C8H12N2O2 [P21/c] by r²SCAN+rVV10 -> V/N 8 A^3/atom; vs experimental value: volume 8.44 Å³/atom (120 K, diffraction)
Au2GaAl [No. 160] by r²SCAN -> number of 5d electrons per gold atom in filled states 9.6, Au 5d-band center vs. E_F (occupied states) -5.28 eV, number of 4s electrons per gallium atom in filled states 1.4, Ga 4s-band center vs. E_F (occupied states) -6.16 eV, number of 4p electrons per gallium atom in filled states 2.1, Ga 4p-band center vs. E_F (occupied states) -4.22 eV
cuprous nitrate [No. 167] by r²SCAN -> unsigned quadrupole coupling constant (QCC) of N 2.63 MHz, highest pure quadrupole resonance frequency of nitrogen 1.97 MHz, principal EFG component V_zz at the O site 21.8 ×10²¹ V/m², O-site field-gradient asymmetry parameter 0.75, unsigned quadrupole coupling constant (QCC) of O 13.5 MHz, highest pure quadrupole resonance frequency of oxygen 3.72 MHz
PoO2 [Fm-3m] by r²SCAN -> modulus of rigidity 83.3 GPa, E 217 GPa, Poisson's ratio 0.30, ρ 9.87 g cm⁻³, modulus of hydrostatic compression 185 GPa, universal anisotropy factor A_U 0.70; vs experimental value: density 8.9 g/cm³ (cubic, 298 K)
AlMoO(PO4)2 [No. 130] by r²SCAN+U -> modulus of rigidity 35.0 GPa, E 77.5 GPa, Poisson's ratio 0.11, ρ 3.23 g cm⁻³, modulus of hydrostatic compression 31.5 GPa, universal anisotropy factor A_U 2.2
Sc4Ag2InGa [No. 166] by r²SCAN -> resistivity × MFP, worst axis 19.2 ×10⁻¹⁶ Ω m²
AcNiGa2 [No. 65] by r²SCAN -> number of 4s electrons per gallium atom in filled states 1.1, Ga 4s-band center vs. E_F (occupied states) -6.39 eV, number of 4p electrons per gallium atom in filled states 2.2, Ga 4p-band center vs. E_F (occupied states) -2.62 eV
ZnH2P2O7 [No. 15] by r²SCAN shifted to the HSE06 gap -> refractive index n (λ → ∞) 1.61, high-frequency dielectric constant 2.61, 589 nm refractive index 1.62, optical anisotropy Δn in the long-wavelength limit 0.069, birefringence at 589 nm 0.071, constringence 85